Computed values

SevenNet-l3i5 (machine-learned potential) run on VF3 [R-3c, #167] finished: volume = 13.8 Å³/atom [experiment: volume 12.95 Å³/atom (diffraction)]
rev-vdW-DF2 run on 2H-WS2 [P63/mmc], at 0.5 GPa finished: volume = 17.8 Å³/atom [experiment: WS2 (P63/mmc) at ambient pressure: volume 17.68 Å³/atom (diffraction)]
PBE run on Hf2ZrNbO8 [P-4m2, #115] finished: volume = 11.2 Å³/atom
rigid-ion Morse (force field) run on ZnSiO3 [C2/m, #12], uniaxial strain ∥ [010]: +1% (remark: doubtful: it relaxed to a cell whose proportions differ from the given one's by over 8%) finished: volume = 10.8 Å³/atom [experiment: unstrained ZnSiO3 (C2/c): volume 11.05 Å³/atom (diffraction)]
PET-OMAD-S (machine-learned potential) run on Hf2TiMoN4 [R3m, #160] finished: volume = 10.5 Å³/atom
MACE-MPA-0 (machine-learned potential) run on Ba4InNbO8 [C2/m], at 6 GPa finished: volume = 16.4 Å³/atom
PBEsol run on B2 ScRu, 16 GPa finished: volume = 14.6 Å³/atom [experiment: ScRu (Pm-3m) at ambient pressure: volume 16.43 Å³/atom (diffraction)]
PET-MAD-S 1.6 (machine-learned potential) run on WC2 [P6222, #180] finished: volume = 8.7 Å³/atom
PET-OMAD-S (machine-learned potential) run on NaLiSb2Se4 [Pmm2, #25], uniaxial strain ∥ [001]: +2% finished: volume = 24.3 Å³/atom
PET-OMat-S (machine-learned potential) run on KGdCr2O6 [P4/mmm, #123], (001)-plane biaxial strain: -3% finished: volume = 11.0 Å³/atom
LDA run on Hf2Ti3CN4 [C2/m, #12], (100)-plane biaxial strain: +2% finished: volume = 10.5 Å³/atom
PBEsol run on Ge3Sn [P63mc] finished: volume = 25.7 Å³/atom
PBEsol run on Fe6CoPt [Amm2, #38] finished: volume = 11.8 Å³/atom
SevenNet-0 (machine-learned potential) run on NiGe2 [Cmce, #64], (001)-plane biaxial strain: +1% finished: volume = 15.4 Å³/atom
PET-OMat-S (machine-learned potential) run on Ge3Si5 [Cm], +1.5% uniaxial strain along [100] finished: volume = 21.8 Å³/atom
PBEsol+D3 run on ordered HgS0.5Te0.5 [P3m1, #156] finished: volume = 28.9 Å³/atom